Computed values

crystal & symmetry & system & method & result & experiment \\
\hline
Ta3N5 & Imm2, No. 44 & - & DFT-LDA & density 11.37 g/cm³; mean distance to the nearest neighbour 2.008 Å; lattice constant a 3.383 Å; lattice constant b 10.55 Å; lattice constant c 5.017 Å; mean distance from the Ta site to its first shell of neighbours 2.064 Å & Ta3N5 (Ti3O5 type, C2/m): density 10.04 g/cm³ (calculated from lattice constants, electron diffraction) \\
HfSn & Pnma, No. 62 & - & PET-MAD-S 1.6 (machine-learned potential) & volume 22 Å³ per atom & HfSn (P213): volume 21.88 Å³/atom (diffraction) \\
InGaPSb & R3m, No. 160 & under biaxial strain of -0.75% in the (0001) plane & DFT (PBEsol) & strain normal to the (0001) plane 0.389 % & - \\
Hf3CrN4 & C2/m, No. 12 & - & MACE-MPA-0 (machine-learned potential) & formation energy -1.4 eV per atom & - \\